rutile-type ZrO2 (space group P4_2/mnm, No. 136), biaxially strained by +2.4% in the (100) plane
functional: PBE
low-frequency dielectric constant: 52.6
experimental value: unstrained ZrO2 (phase not stated): static permittivity 25 (approximate value)

CdSnW2O8 (space group P2, No. 3)
functional: PBE
average volume per atom: 13.9 Å³ per atom

Fe7Co4Ni3 (space group P4/mmm, No. 123), pressurized to 16 GPa
functional: PET-OMat-S (machine-learned potential)
average volume per atom: 10.3 Å³ per atom

Sc6FeSb2 (space group P-62m, No. 189), biaxially strained by -2% in the (0001) plane
functional: PET-OMAD-S (machine-learned potential)
average volume per atom: 20.7 Å³ per atom
experimental value: unstrained Sc6FeSb2 (P-62m): volume 21.81 Å³/atom (diffraction)

NaLiClBr (space group R3m, No. 160), pressurized to 1.5 GPa
functional: PBE
a-axis length: 3.877 Å
lattice parameter c: 19.23 Å
theoretical density: 2.890 g/cm³
mean distance to the closest neighbouring atom: 2.692 Å
shortest Na–X distance (X in the first shell): 2.772 Å
longest Na–neighbour distance in the first coordination sphere: 2.903 Å

NbW3C4 (space group Imm2, No. 44), biaxially strained by +3% in the (100) plane
functional: PBE
computed energy gap: 0.00 eV

MgCuO2 (space group P3m1, No. 156)
functional: MACE-MPA-0 (machine-learned potential)
C44: 25.23 GPa
ν_VRH: 0.393
longitudinal acoustic velocity (polycrystalline average): 6.221 km/s
transverse acoustic velocity vT in polycrystalline form: 2.611 km/s
θD^el: 384.2 K

SnAsSe3, sheet
functional: LDA
electron affinity χ: 4.65 eV

Mg2SiO4 (space group P-3m1, No. 164), uniaxial [0001] strain of -1%
functional: PBEsol
electron band mass: 0.41 m0

ScInSi2O7 (space group C2, No. 5)
functional: r2SCAN
B0: 171 GPa

CeZr (space group R-3m)
functional: TPSS
electronic DOS in a window of about ±0.2 eV centered on the Fermi energy: 2.335 states/eV per atom
Fermi velocity averaged over the Fermi surface: 2.657 10⁵ m/s

LaNbO4 (space group P-4m2)
functional: PBE0@PBE
computed Eg^dir: 4.702 eV
experimental value: LaNbO4 (monoclinic fergusonite, C2/c): band gap 4.35 eV (powder, UV-vis diffuse reflectance)

21R-SiC
functional: PET-MAD-S 1.6 (machine-learned potential)
ΔHf: -0.34 eV atom⁻¹
experimental value: SiC (phase not stated): formation enthalpy -65.3 kJ/mol (298 K)

Ti5Al2C3 MAX phase
functional: PET-OMAD-S (machine-learned potential)
ΔHf: -0.81 eV atom⁻¹

NaLiSc2Se4 (space group P4/mmm)
functional: PBE
arithmetic mean of the Voigt and Reuss shear moduli: 37.03 GPa
polycrystalline Young's modulus (Hill): 92.03 GPa
C11: 110.8 GPa
C12: 24.81 GPa
C13: 26.17 GPa
C33: 170.7 GPa

ZrSi2O6 (space group C222, No. 21), biaxially strained by -3% in the (100) plane
functional: LDA
electron band mass: 0.57 m0

ZnGePAs (space group R3m, No. 160), biaxially strained by +1% in the (0001) plane
functional: PBE
strain component in the direction normal to (0001): -0.519 %

Ge3S5Se (space group P3m1, No. 156)
functional: PBE+D3(BJ)
minimum optical phonon frequency ω_min at the Γ point (imaginary modes negative): 25.02 cm⁻¹

Li2TaNbS6 (space group R3, No. 146)
functional: PW91
average volume per atom: 19.6 Å³ per atom

Ca2HfO4 (space group Pbam, No. 55)
functional: r2SCAN
hole effective mass (harmonic mean over directions): 1.534 m0

WMoS2Se2 (space group P-6m2), at 6 GPa
functional: PBE0
computed energy gap: 1.62 eV
experimental value: WMoS2Se2 (alloy, P63/mmc): optical gap 1.74 eV (nanostructure, UV-Vis absorbance)

Th5Sb3 (space group P6_3/mcm, No. 193), using the Th5Bi3 cell parameters
functional: r2SCAN
mean distance to the closest neighbouring atom: 3.233 Å
Sb-site bond length averaged over the 11 nearest neighbours: 3.481 Å

MnFeAlO4 (space group Pnma)
functional: PBE+U
ΔHf: -2.37 eV atom⁻¹

BaTaTe3 (space group P6_3/mmc, No. 194)
functional: PET-OMat-S (machine-learned potential)
average volume per atom: 33.5 Å³ per atom